Simulation summary

Crystal	Space group	measured	Method	Volume [Å³/atom]
TiAg	P4/mmm, #123	volume 17.17 Å³/atom (diffraction)	DFT (PBEsol)	16.3